LiV2(PO4)3 (P21/c): theory against experiment

Volume. Calculations give 11.57 Å³/atom with r2SCAN+U. Measurements give 11.44 Å³/atom (diffraction).